Pb2VO2(SeO3)2Cl (P21): calculated and measured properties

Volume: calculated: revTPSS 15.97 Å³/atom; DFT (r2SCAN) 15.87 Å³/atom; DFT-PBEsol 15.49 Å³/atom; PBE0 16.32 Å³/atom; LAK 16.31 Å³/atom; DFT-PBE 16.79 Å³/atom; hybrid DFT (HSE06) 16.37 Å³/atom; BEEF-vdW 17.11 Å³/atom; rVV10 16.06 Å³/atom; B3LYP 17.2 Å³/atom; PBE+U 16.78 Å³/atom; vdW-DF3-opt2 15.64 Å³/atom; r²SCAN+rVV10 15.42 Å³/atom; DFT (LDA) 14.73 Å³/atom | experiment: 15.75 Å³/atom (293 K, diffraction)